With HSEsol, we obtain for Hf₂Li₄Se₅S (space group Pm, monoclinic) an onset energy of strong light absorption (abs. coeff. 10/μm) of 2.849 eV, a R(589 nm) of 25.92 %, a RI at 589 nm of 3.072, an imaginary part of the refractive index at 589 nm of 0.078, a RI at 193 nm of 2.403 and an imaginary part of the refractive index at 193 nm of 1.733. With DFT (r2SCAN), we obtain for HgPb₃SSe₃ (space group Pm, monoclinic) an onset energy of strong light absorption (abs. coeff. 10/μm) of 1.879 eV, a R(589 nm) of 36.17 %, a RI at 589 nm of 3.843, an imaginary part of the refractive index at 589 nm of 0.792, a RI at 193 nm of 1.317 and an imaginary part of the refractive index at 193 nm of 1.558. Calculations on PdGeS (space group Pca21) with DFT (r2SCAN) yield an onset energy of strong light absorption (abs. coeff. 10/μm) of 1.037 eV, a R(589 nm) of 54.01 %, a RI at 589 nm of 5.026, an imaginary part of the refractive index at 589 nm of 2.720, a RI at 193 nm of 1.435 and an imaginary part of the refractive index at 193 nm of 1.790. Calculations on BiCl₃ (space group Pmmn, orthorhombic) with HSE06+D3 yield an onset energy of strong light absorption (abs. coeff. 10/μm) of 4.709 eV, a R(589 nm) of 12.41 %, a RI at 589 nm of 2.088, an imaginary part of the refractive index at 589 nm of 0.000, a RI at 193 nm of 2.429 and an imaginary part of the refractive index at 193 nm of 1.882. With LC-ωPBE, we obtain for Ga₆As₃P₂Sb (space group Cm, monoclinic) an onset energy of strong light absorption (abs. coeff. 10/μm) of 5.866 eV, a R(589 nm) of 19.99 %, a RI at 589 nm of 2.617, an imaginary part of the refractive index at 589 nm of 0.000, a RI at 193 nm of 4.114 and an imaginary part of the refractive index at 193 nm of 0.721. With DFT (r2SCAN), we obtain for BaPb2Te3 (space group P-3m1) (+0.5% biaxial strain in the (0001) plane) an onset energy of strong light absorption (abs. coeff. 10/μm) of 2.137 eV, a R(589 nm) of 44.06 %, a RI at 589 nm of 4.919, an imaginary part of the refractive index at 589 nm of 0.374, a RI at 193 nm of 1.090 and an imaginary part of the refractive index at 193 nm of 1.121. Calculations on CdSc₂GeO₅ (space group P3m1, trigonal) with rev-vdW-DF2 yield an onset energy of strong light absorption (abs. coeff. 10/μm) of 2.207 eV, a R(589 nm) of 27.23 %, a RI at 589 nm of 3.168, an imaginary part of the refractive index at 589 nm of 0.202, a RI at 193 nm of 2.106 and an imaginary part of the refractive index at 193 nm of 1.815. With DFT-LDA, we obtain for Ag₂CaS₂ (space group P-3m1, trigonal) (at 5 GPa) an onset energy of strong light absorption (abs. coeff. 10/μm) of 2.640 eV, a R(589 nm) of 25.98 %, a RI at 589 nm of 3.035, an imaginary part of the refractive index at 589 nm of 0.344, a RI at 193 nm of 2.038 and an imaginary part of the refractive index at 193 nm of 1.742. With DFT-LDA, we obtain for AlAgO₂ (space group P6₃/mmc, hexagonal) an onset energy of strong light absorption (abs. coeff. 10/μm) of 2.756 eV, a R(589 nm) of 21.69 %, a RI at 589 nm of 2.744, an imaginary part of the refractive index at 589 nm of 0.000, a RI at 193 nm of 0.886 and an imaginary part of the refractive index at 193 nm of 0.923. Calculations on InS (space group Pnnm, orthorhombic) (+2.25% shear deformation between [010] and [100]) with r2SCANh yield an onset energy of strong light absorption (abs. coeff. 10/μm) of 2.810 eV, a R(589 nm) of 24.89 %, a RI at 589 nm of 2.991, an imaginary part of the refractive index at 589 nm of 0.000, a RI at 193 nm of 2.009 and an imaginary part of the refractive index at 193 nm of 2.034. With DFT (r2SCAN), we obtain for SnRb₂SeTe (space group P2₁/m, monoclinic) (remark: doubtful) an onset energy of strong light absorption (abs. coeff. 10/μm) of 1.779 eV and a R(589 nm) of 26.31 %. With hybrid DFT (HSE06), we obtain for CuBSSe (space group Cc, monoclinic) (+0.8% isotropic strain within the (100) plane) an onset energy of strong light absorption (abs. coeff. 10/μm) of 3.856 eV, a R(589 nm) of 21.81 %, a RI at 589 nm of 2.752, an imaginary part of the refractive index at 589 nm of 0.000, a RI at 193 nm of 2.333 and an imaginary part of the refractive index at 193 nm of 1.771. With hybrid DFT (HSE06), we obtain for YbFCl (space group P4/nmm, tetragonal) (at 3 GPa) an onset energy of strong light absorption (abs. coeff. 10/μm) of 8.671 eV, a R(589 nm) of 7.471 %, a RI at 589 nm of 1.752, an imaginary part of the refractive index at 589 nm of 0.000, a RI at 193 nm of 1.944 and an imaginary part of the refractive index at 193 nm of 0.000. Calculations on TiS₂O₆ (space group P-3m1, trigonal) (at the lattice parameters of ZrS₂O₆) with r2SCAN+D3(BJ) yield an onset energy of strong light absorption (abs. coeff. 10/μm) of 2.650 eV, a R(589 nm) of 17.66 %, a RI at 589 nm of 2.447, an imaginary part of the refractive index at 589 nm of 0.077, a RI at 193 nm of 1.340 and an imaginary part of the refractive index at 193 nm of 0.172. Calculations on Zn₈S₅Se₂Te (space group P3m1, trigonal) (-1.5% isotropic strain within the (0001) plane) with DFT (r2SCAN) yield an onset energy of strong light absorption (abs. coeff. 10/μm) of 3.576 eV, a R(589 nm) of 20.64 %, a RI at 589 nm of 2.665, an imaginary part of the refractive index at 589 nm of 0.021, a RI at 193 nm of 2.574 and an imaginary part of the refractive index at 193 nm of 2.297. With hybrid DFT (HSE06), we obtain for BaTi2SnO6 (space group P4/mmm) an onset energy of strong light absorption (abs. coeff. 10/μm) of 3.674 eV, a R(589 nm) of 20.22 %, a RI at 589 nm of 2.634, an imaginary part of the refractive index at 589 nm of 0.000, a RI at 193 nm of 2.291 and an imaginary part of the refractive index at 193 nm of 1.803. With mBJ, we obtain for Tl₃SeO₃F₃ (space group R3m, rhombohedral) an onset energy of strong light absorption (abs. coeff. 10/μm) of 2.787 eV, a R(589 nm) of 13.54 %, a RI at 589 nm of 2.164, an imaginary part of the refractive index at 589 nm of 0.000, a RI at 193 nm of 2.129 and an imaginary part of the refractive index at 193 nm of 1.007. Calculations on Zn₅HgS₅Se (space group P3m1, trigonal) (-0.8% [0001] uniaxial strain) with M11 yield an onset energy of strong light absorption (abs. coeff. 10/μm) of 6.901 eV, a R(589 nm) of 10.62 %, a RI at 589 nm of 1.967, an imaginary part of the refractive index at 589 nm of 0.000, a RI at 193 nm of 2.293 and an imaginary part of the refractive index at 193 nm of 0.000. With DFT (PBEsol), we obtain for BeNa₂GeP₂ (space group P3m1, trigonal) (at the lattice parameters of Na₂BeGeAs₂) an onset energy of strong light absorption (abs. coeff. 10/μm) of 1.676 eV, a R(589 nm) of 40.59 %, a RI at 589 nm of 4.183, an imaginary part of the refractive index at 589 nm of 1.139, a RI at 193 nm of 1.233 and an imaginary part of the refractive index at 193 nm of 2.376. In experiments on HfO2 (phase not stated), the refractive index is 1.95 (infrared). Calculations on cotunnite HfO₂ with hybrid DFT (HSE06) yield an onset energy of strong light absorption (abs. coeff. 10/μm) of 6.614 eV, a R(589 nm) of 14.38 %, a RI at 589 nm of 2.222, an imaginary part of the refractive index at 589 nm of 0.000, a RI at 193 nm of 2.855 and an imaginary part of the refractive index at 193 nm of 0.100. Experiment gives BiOBr (layered BiOBr, P4/nmm) a refractive index of 2.2 (nanostructure, at 1550 nm, in the basal plane, spectral ellipsometry). With mTASK, we obtain for tetragonal BiOBr an onset energy of strong light absorption (abs. coeff. 10/μm) of 4.810 eV, a R(589 nm) of 14.98 %, a RI at 589 nm of 2.263, an imaginary part of the refractive index at 589 nm of 0.000, a RI at 193 nm of 2.950 and an imaginary part of the refractive index at 193 nm of 1.861. When unstrained BaSiO3 (P212121) is measured, the refractive index is 1.67. Calculations on orthorhombic BaSiO₃ (+1.2% isotropic strain within the (001) plane) with SCAN0 yield an onset energy of strong light absorption (abs. coeff. 10/μm) of 8.396 eV, a R(589 nm) of 5.668 %, a RI at 589 nm of 1.625, an imaginary part of the refractive index at 589 nm of 0.000, a RI at 193 nm of 1.774 and an imaginary part of the refractive index at 193 nm of 0.000. Calculations on Ca3NiMnO6 (space group R-3c) (-1.2% biaxial strain in the (11-20) plane) with DFT (r2SCAN) (remark: not the ground state) yield an onset energy of strong light absorption (abs. coeff. 10/μm) of 3.288 eV, a R(589 nm) of 17.47 %, a RI at 589 nm of 2.436, an imaginary part of the refractive index at 589 nm of 0.004, a RI at 193 nm of 2.014 and an imaginary part of the refractive index at 193 nm of 0.842. Calculations on CuHg2AlTe4 (space group Pmn21) (-1% uniaxial strain along [100]) with evGW@r2SCAN yield an onset energy of strong light absorption (abs. coeff. 10/μm) of 1.984 eV, a R(589 nm) of 37.37 %, a RI at 589 nm of 3.986, an imaginary part of the refractive index at 589 nm of 0.773, a RI at 193 nm of 1.582 and an imaginary part of the refractive index at 193 nm of 2.094.